Calculated properties

crystal, symmetry, case, method, V/N [A^3/atom], expt.
AgAlS2, P3m1, -0.8% biaxial strain in the (11-20) plane, r2SCAN, 18.1, unstrained AgAlS2 (P3m1): volume = 18.14 Å³/atom (diffraction)
MgAgTe2, Amm2, -, PBEsol, 25.2, -